DFT results

Compound	Space group	System	Theory	Remark	Result	measured
orthorhombic HgLiI3	Cmc21, No. 36	-	r²SCAN+rVV10	-	bulk modulus K 15 GPa	-
15R-ZnS	-	-	perturbation theory (r²SCAN)	-	electronic relative permittivity ε_el provided to AMSET 5.4	-
tetragonal ordered Ba0.5Sr0.5Cu2V2O8	I-42d, No. 122	-	r²SCAN+U	-	bulk modulus K 67 GPa	-
monoclinic Cr5Se6S2	C2/m, No. 12	wavelength: 633, thickness: 10	r²SCAN, from the optical spectrum	-	free-carrier plasma frequency ω_p 1.65 eV	-
MnAlSi	I4mm	(001) surface, no spin	r²SCAN	may be polar	surface energy 2.20 J/m^2	-
YPt2In	P63/mmc	-	r²SCAN, for the best-conducting or the mean polarisation	above a zero of ε1 at 2.87 eV that is too damped to count	lowest plasmon resonance energy (max-conductivity or avg. polarization) 12.33 eV	-
monoclinic Cu4Dy4K2S9	C2/m, No. 12	-	r²SCAN+rVV10	-	volume per atom 20.8 Å³/atom	volume 21.20 Å³/atom (diffraction)
tetragonal Zn2CdCaSe4	I-42m, No. 121	-	HSE	-	calculated lowest direct bandgap 2.41 eV	-